{"formula": "Bi4Se3S3", "sg": "Pmc21", "xc": "HSE06", "theoretical direct band gap [eV]": 1.68}
{"formula": "c-ZrO2", "xc": "r2SCAN+rVV10", "theoretical direct band gap [eV]": 4.28, "experimental value": "ZrO2 (monoclinic, P21/c): smallest direct gap 5.3 eV (electron energy loss spectroscopy)"}
{"formula": "monazite-type BiPO4", "sg": "P21/c", "xc": "HSE06", "theoretical direct band gap [eV]": 5.42}
{"formula": "BaZnBe2O4", "sg": "P-62c", "xc": "HSE06", "theoretical direct band gap [eV]": 4.38}